First-principles data

| Compound | Symmetry | System | Theory | Result | experiment |
|---|---|---|---|---|---|
| hexagonal PtSi (platinum silicide) | P63/mmc | - | LDA | density of states N(E) averaged over approximately E_F ± 0.2 eV 0.354 states/eV per atom; average Fermi velocity 8.765 10⁵ m/s | - |
| Fe2Co3Pt3 | Fmmm | - | GGA-PBEsol | density of states N(E) averaged over approximately E_F ± 0.2 eV 0.857 states/eV per atom; spin polarisation of the electronic states near the Fermi level -52.13 %; Voigt–Reuss–Hill shear modulus 111.5 GPa; Young's modulus (Voigt–Reuss–Hill average) 288.4 GPa; largest local spin magnetic moment μ_spin 2.867 μB | - |
| stannite Cu2MnSnS4 | I-42m | +1.5% biaxial strain in the (100) plane | GGA-PBEsol | density of states N(E) averaged over approximately E_F ± 0.2 eV 0.128 states/eV per atom; spin polarisation of the electronic states near the Fermi level 19.11 %; largest local spin magnetic moment μ_spin 3.998 μB | Cu2MnSnS4 (I-42m): ordered moment 4.28 μB (for Mn, at 2 K, by neutron diffraction, on a single crystal) |
| monoclinic PdNi3Ge4 | Pm | -3% uniaxial strain along [100] | GGA-PBEsol | density of states N(E) averaged over approximately E_F ± 0.2 eV 0.331 states/eV per atom; elastic strain energy 6.209 meV/atom; uniaxial tensile stress (negative in compression) -4.314 GPa | - |
| cubic K2AgGaH6 | Fm-3m | - | RPBE | density of states N(E) averaged over approximately E_F ± 0.2 eV 0.100 states/eV per atom | - |
| trigonal Au2Cu | P-3m1 | +1.5% biaxial strain in the (0001) plane | AM05 | density of states N(E) averaged over approximately E_F ± 0.2 eV 0.284 states/eV per atom; average Fermi velocity 11.26 10⁵ m/s; elastic strain energy 4.672 meV/atom; average of the two in-plane principal stresses (tension taken as positive) 3.033 GPa | - |
| orthorhombic NbTi | Cmmm | - | GGA-PBEsol | density of states N(E) averaged over approximately E_F ± 0.2 eV 1.660 states/eV per atom; average Fermi velocity 3.704 10⁵ m/s | - |
| tetragonal BiO2 (bismuth dioxide) | P42/mnm | at 8 GPa | r²SCAN | density of states N(E) averaged over approximately E_F ± 0.2 eV 0.334 states/eV per atom | - |